Calculated properties

PBEsol predicts that NbPdRu (space group P6₃/mmc) has a resistivity ρ at 300 K of 31 μΩ·cm.
PBEsol gives CuLaPtY (space group Amm2) (on the lattice of LaYPtPd) a resistivity ρ at 300 K of 33 μΩ·cm.
r²SCAN gives orthorhombic osmium diboride (+2% biaxial strain in the (001) plane) a resistivity ρ at 300 K of 35 μΩ·cm. When unstrained OsB2 (orthorhombic, Pmmn) is measured, the resistivity is 36 μΩ cm (ceramic, 300 K, four-probe ac resistivity).
r²SCAN gives AgMg₂Sc (space group F-43m) a resistivity ρ at 300 K of 19 μΩ·cm.
PBEsol predicts that CHf₄Mg₂N (space group P-3m1) (on the lattice of Mg2Ti4CN) has a resistivity ρ at 300 K of 29 μΩ·cm.
r²SCAN predicts that anti-NiAs-type niobium nitride (-1.6% uniaxial strain along [0001]) has a resistivity ρ at 300 K of 16 μΩ·cm. Experimentally, unstrained NbN (cubic, Fm-3m) has a resistivity of 58 μΩ cm.
PBEsol predicts that N₃Nb₂Zr (space group R32) has a resistivity ρ at 300 K of 32 μΩ·cm.
PBEsol predicts that Ni₂TeY₂ (space group P-6m2) has a resistivity ρ at 300 K of 88 μΩ·cm.